Computed values

When Rb₂CuGaP₂ (space group Pmmn) is calculated with r²SCAN+rVV10, the average volume per atom is 25.0 Å3/atom.
We ran DFT (r2SCAN) on MgIr₃B (space group Pm-3m) and found that its average volume per atom is 13.7 Å3/atom.
We ran r²SCAN+rVV10 on RbAuBr₃ (space group C2/m) and found that its average volume per atom is 32.5 Å3/atom. In the lab, RbAuBr3 (C2/m) shows a volume of 33.93 Å³/atom (diffraction).
We ran a fit to the RPA's screening (on r²SCAN's bands) on corderoite (Hg₃S₂Cl₂) and found that its inverse screening length is 1.25 Å⁻¹.
When LiBaAuSb2 (space group P4/nmm) (pair: Au Li) is calculated with a learned potential, the energy cost of the most favorable two-atom site exchange (ML potential) is -0.43 eV and the ΔE of the lowest-energy competing ordering in a small cell (machine-learning potential) is -50 meV/atom.
When MnRuAs (space group P4/nmm) is calculated with DFT (r2SCAN), the D_calc is 8.05 g/cc, the formation energy ΔE_cp relative to the most competing phases is 34 meV/atom, the E_coh is 4.48 eV atom⁻¹ and the DOS at the Fermi level is 0.44 per eV per atom.
We ran a learned potential, quasi-harmonic to first order, on a structure that the potential relaxed and DFT didn't on Ca₄Ni₇Ge₆ (space group Im-3m) and found that its average linear thermal expansion coefficient at 300 K (machine-learning potential) is 17.3 ppm/K, its average linear CTE (300–1000 K, MLIP) is 17.9 ppm/K, its mean Grüneisen constant at 300 K using a machine-learned force field is 1.81, its thermal pressure coefficient αK_T at 300 K (MLIP) is 4.30 MPa/K, its linear thermal expansion coefficient along the a axis at 300 K from a machine-learning potential is 17.3 ppm/K and its α_b (300 K, MLIP) is 17.3 ppm/K.
We ran r²SCAN+rVV10 on KBaI3 (space group R3c) and found that its D_calc is 3.64 g/cc, its formation energy ΔE_cp relative to the most competing phases is 73 meV/atom and its E_coh is 3.36 eV atom⁻¹.
We ran DFT (PBEsol) on ThGaGe (space group P-6m2) and found that its D_calc is 9.58 g/cc and its DOS at the Fermi level is 1.01 per eV per atom.
When SrGa₂Al₆ (space group P4/mmm) is calculated with r²SCAN+rVV10, the D_calc is 3.85 g/cc, the E_coh is 3.56 eV atom⁻¹ and the DOS at the Fermi level is 0.36 per eV per atom.
We ran HSE06, on the structure from r²SCAN, of the electrons alone, at long wavelengths on calcium monoaluminate-II and found that its HSE06 refractive index is 1.650 and its Δn (HSE06) is 0.026. Measurements on CaAl2O4 (P21/c) find a refractive index of 1.643 (at 589 nm) and a size of the birefringence of 0.02 (single crystal, at 589 nm).
We ran DFT (r2SCAN) on HfGe2 (space group Cmcm) and found that its average volume per atom is 17.8 Å3/atom. In experiments on HfGe2 (Cmcm), the volume is 18.03 Å³/atom (diffraction).
We ran DFT (r2SCAN) on Li₆AlSn (space group P4/mmm) and found that its E_form is -0.24 eV atom⁻¹.
We ran hybrid DFT (HSE06) on hexagonal Y2O2S (space group P-3m1) and found that its calculated smallest direct band-gap energy E_g,dir is 4.44 eV.
When Li₉Zn₂P₂F₇ (space group Pm) is calculated with DFT (r2SCAN), the E_form is -2.39 eV atom⁻¹.
When CaGeH (space group R-3m) is calculated with DFT (r2SCAN), the average volume per atom is 18.2 Å3/atom.